First-principles data

At the DFT (r2SCAN) level, monoclinic Tb₂MgTiO₆ (P2₁/c) (remark: 4f levels left out) shows a computed lowest direct bandgap of 3.89 eV.

At the hybrid DFT (HSE06) level, monoclinic SbIO₅ (C2/c) shows a computed lowest direct bandgap of 3.68 eV and a mass per unit volume of 5.77 g/cm³.

At the hybrid DFT (HSE06) level, monoclinic PbTi₂O₅ (C2) shows a computed lowest direct bandgap of 3.77 eV.

At the hybrid DFT (HSE06) level, Mg2SnGeAs4 (I-4) shows a computed lowest direct bandgap of 1.39 eV.

At the hybrid DFT (HSE06) level, NaAgPdSe2 (Cmc21) shows a computed lowest direct bandgap of 1.39 eV.

At the hybrid DFT (HSE06) level, Li2SrSnTe4 (I-42m) shows a computed lowest direct bandgap of 1.19 eV, a computed energy gap including spin-orbit interaction of 1.18 eV, a mass per unit volume of 4.73 g/cm³ and an energy relative to competing phases of 11 meV per atom.

According to hybrid DFT (HSE06), Li4UO5 (I4/m) has a computed lowest direct bandgap of 4.11 eV.

At the hybrid DFT (HSE06) level, orthorhombic Ba₂HgS₃ (Pnma) shows a computed lowest direct bandgap of 2.37 eV and a computed energy gap including spin-orbit interaction of 2.34 eV.

At the r²SCAN+U level, orthorhombic La₃VO₆ (Cmc2₁) shows a computed lowest direct bandgap of 1.38 eV and a computed energy gap including spin-orbit interaction of 1.39 eV.

At the hybrid DFT (HSE06) level, kesterite Ag₂ZnSiSe₄ shows a computed lowest direct bandgap of 1.98 eV and a computed energy gap including spin-orbit interaction of 1.92 eV.

According to hybrid DFT (HSE06), trigonal LaSiBO₅ (P3₁) has a computed lowest direct bandgap of 7.18 eV.

In the lab, In2Se3 (P61) shows a band gap of 2.0 eV (γ, approximate) and a band gap of 1.81 eV (γ). At the hybrid DFT (HSE06) level, γ-In₂Se₃ (P6₁) shows a computed lowest direct bandgap of 1.96 eV and a computed energy gap including spin-orbit interaction of 1.86 eV.

According to hybrid DFT (HSE06), CrVO₄-III has a computed lowest direct bandgap of 3.98 eV.

At the hybrid DFT (HSE06) level, Cu2CdGeTe3Se (Cm) shows a computed lowest direct bandgap of 0.67 eV and a computed energy gap including spin-orbit interaction of 0.49 eV.

At the hybrid DFT (HSE06) level, monoclinic Na₃FeO₃ (P2₁/c) shows a computed lowest direct bandgap of 3.85 eV.

According to hybrid DFT (HSE06), cubic GdRhTe (F4̄3m) has a computed lowest direct bandgap of 0.98 eV and a computed energy gap including spin-orbit interaction of 0.73 eV.

Experiment gives BaCeO3 (Pnma) an optical gap of 4.1 eV (at an unstated temperature, by optical absorption spectroscopy). According to hybrid DFT (HSE06), rhombohedral BaCeO₃ has a computed lowest direct bandgap of 4.15 eV.

As measured, Sr3Ti2O7 (I4/mmm) has a band gap of 3.2 eV (layered perovskite). According to hybrid DFT (HSE06), n = 2 Ruddlesden–Popper Sr₃Ti₂O₇ has a computed lowest direct bandgap of 3.73 eV and a computed energy gap including spin-orbit interaction of 3.44 eV.

According to hybrid DFT (HSE06), hexagonal VS (P6₃/mmc) has a computed lowest direct bandgap of 2.76 eV.

In experiments on CsTbCdSe3 (Cmcm), the band gap is 2.6 eV (single crystal, (001) face). At the hybrid DFT (HSE06) level, CsTbCdSe3 (Cmcm) (remark: 4f levels left out) shows a computed lowest direct bandgap of 3.06 eV.

According to hybrid DFT (HSE06), rhombohedral CsSn₂(AsO₄)₃ (R3̄) has a computed lowest direct bandgap of 4.47 eV, a mass per unit volume of 4.78 g/cm³ and an energy relative to competing phases of -14 meV per atom.

At the hybrid DFT (HSE06) level, orthorhombic CaMn₂O₄ (Pbcm) shows a computed lowest direct bandgap of 3.76 eV.

According to hybrid DFT (HSE06), tetragonal Sc₂MoO₆ (P4₂/mnm) has a computed lowest direct bandgap of 3.16 eV, a mass per unit volume of 4.49 g/cm³ and an energy relative to competing phases of 98 meV per atom.

According to hybrid DFT (HSE06), tetragonal Cu₂BeSnS₄ (I4̄) has a computed lowest direct bandgap of 1.77 eV.